ordered Rb$_{0.4}$K$_{0.6}$Cl (C2/m, no. 12), (001) in-plane biaxial strain of +2%; DFT (PBEsol); ΔE vs. the undeformed cell 1.434 meV/atom; average in-plane stress (tensile positive) 0.658 GPa
Zr$_3$VC$_4$ (Pm$\bar{3}$m, no. 221); SevenNet-0 (machine-learned potential); B$_0$ 246 GPa
Al$_3$O$_4$ (Imma, no. 74); DFT (PBEsol) (remark: doubtful: it includes the strain energy of another functional's geometry); E$_f$ -2.68 eV per atom
L1₁-ordered PtCu; DFT (PBE) (remark: doubtful); near-Fermi-level density of states (DOS, window half-width ≈ 0.2 eV) 0.434 states/eV per atom
InB$_2$Sb$_3$ (Fmm2, no. 42); SevenNet-0 (machine-learned potential) (remark: doubtful: it includes the strain energy of another functional's geometry); E$_f$ 0.67 eV per atom
zinc-blende gallium(III) arsenide (F$\bar{4}$3m, no. 216); r2SCAN meta-GGA; Voigt-Reuss-Hill Poisson ratio ν$_{VRH}$ 0.238; empirically estimated Vickers hardness 6.964 GPa; longitudinal sound velocity v$_l$ (polycrystalline) 5.038 km/s; polycrystalline transverse sound velocity 2.954 km/s; θ$_D$ from the mean sound velocity 344.2 K [measured: Poisson's ratio 0.24, microindentation hardness 721 kgf/mm², or 7.07 GPa (zinc blende, 20 g load, PMT-3 microhardness tester), longitudinal speed of sound 5.24 km/s, transverse speed of sound 3.35 km/s (single crystal, 300 K, piezoelectrically active shear mode), Debye temperature 345 K (zincblende, 0 K, from elastic constants)]
Li$_2$BiNbO$_6$ (R$\bar{3}$, no. 148); DFT (PBEsol) (remark: without LO-TO splitting); highest phonon wavenumber at q = 0 (without LO–TO splitting) 752 cm-1
VIr$_2$NiSi$_4$ (Pm, no. 6), in the unit cell of TiIr$_2$NiSi$_4$; DFT (PBE); near-Fermi-level density of states (DOS, window half-width ≈ 0.2 eV) 0.492 states/eV per atom
C15 ScFe$_2$; DFT (PBEsol) (remark: without LO-TO splitting); highest phonon wavenumber at q = 0 (without LO–TO splitting) 345 cm-1
strontia (P6$_3$/mmc, no. 194), initial space group P63/mmc; GW (G0W0@PBE); computed minimum direct energy gap 4.152 eV [measured: SrO (Fm-3m): smallest direct gap 5.79 eV (at X, at an unstated temperature, by optical measurements, on a single crystal)]
InNbS$_2$Se$_2$ (Pm, no. 6), uniaxial [001] strain of +1.5%; PBE+D3(BJ); ΔE vs. the undeformed cell 0.789 meV/atom; applied uniaxial stress (σ > 0 for tension) 0.808 GPa
stannic oxide (C222$_1$, no. 20); DFT (PBE) (remark: doubtful); orientationally averaged effective hole mass (harmonic average) 5.694 m₀
NaGaSeTe (P4/mmm, no. 123); vdW-DF-C09 (remark: doubtful: it includes the strain energy of another functional's geometry); E$_f$ -0.43 eV per atom
CuNi$_3$Zn$_4$ (I4/mmm, no. 139), (001) in-plane biaxial strain of +1.6%; r2SCAN meta-GGA; (001) out-of-plane strain -2.598 %
BaSrRu$_2$O$_6$ (Fm$\bar{3}$m, no. 225); DFT (PBEsol); mass density 7.073 g/cm^3; nearest-neighbor distance averaged over all atoms 2.136 angstrom; a 7.890 angstrom; mean Ru-site bond distance (CN = 6) 1.973 angstrom
FeCuSrO3 (P2/m); r2SCAN meta-GGA; largest atomic spin magnetic moment 2.762 μB
GeSc2SeTe3 (Imm2), -1.6% uniaxial strain along [010]; r2SCAN meta-GGA; mean atomic volume 27.7 Å³/atom
GeSi$_2$C$_2$Sn (Cm, no. 8), (100) in-plane biaxial strain of +1.5%; DFT (PBE); near-Fermi-level density of states (DOS, window half-width ≈ 0.2 eV) 0.087 states/eV per atom; ΔE vs. the undeformed cell 5.351 meV/atom; average in-plane stress (tensile positive) 3.776 GPa
Ni$_4$Al$_3$Pt (Im$\bar{3}$m, no. 229); DFT-LDA; computed bandgap 0.00 eV
Ca2OsH6 (Fm-3m), +2% biaxial strain in the (110) plane; GW (G0W0@PBE); computed minimum direct energy gap 4.171 eV
2H-tungsten diselenide; PBE+D3(BJ); minimum optical phonon frequency ω$_{min}$ at the Γ point (imaginary modes negative) 26.56 cm-1; mean clamped-ion dielectric constant 13.09
Nb$_2$MnSi$_6$ (C222, no. 21), (001) in-plane biaxial strain of +1%; MACE-MPA-0 (machine-learned potential); ΔE vs. the undeformed cell 2.565 meV/atom; average in-plane stress (tensile positive) 2.890 GPa
In5BP6 (Cm); DFT (PBEsol); orientationally averaged effective hole mass (harmonic average) 0.181 m₀; G$_H$ 38.48 GPa; Young's modulus E in the Hill approximation 98.60 GPa
GeSi2O6 (C222), at 3 GPa; PET-OMat-S (machine-learned potential); mean atomic volume 14.5 Å³/atom